| Formula | Space group | System | Functional | Atomic volume [Å3/atom] | experimental value |
|---|---|---|---|---|---|
| PtSiCSn | P3m1 | - | vdW-DF2 | 18.6 | - |
| CoPdPt | No. 156 | - | MACE-MPA-0 (machine-learned potential) | 14.3 | - |
| Sn5MgO6 | No. 99 | P = 2 GPa | r2SCAN+D3(BJ) | 16.3 | - |
| PbMg4S5 | I4/mmm | - | LDA | 19.1 | - |
| Ti2HfCN2 | No. 156 | biaxially strained by -4.5% in the (11-20) plane | PET-OMAD-S (machine-learned potential) | 9.6 | - |
| 1T-tin(IV) selenide | No. 164 | - | PET-OMat-S+D3(BJ) (machine-learned potential) | 25.7 | volume 25.73 Å³/atom (diffraction) |
| GaAlN2 | P3m1 | +3.6% uniaxial strain along [1-100] | SevenNet-0 (machine-learned potential) | 11.3 | - |
| TiMoN2 | No. 187 | - | SCAN | 9.8 | - |
| SnCdO2 | No. 99 | - | PBE+D3 | 18.2 | - |
| Cd6S2Se3Te | No. 157 | -1.2% uniaxial deformation along [0001] | Stillinger-Weber (force field) | 27.5 | - |
| BaSrF2I2 | No. 166 | - | PBEsol | 31.6 | - |
| YAl4N5 | No. 166 | biaxially strained by +2% in the (10-10) plane | PET-MAD-S 1.6+D3(BJ) (machine-learned potential) | 9.6 | - |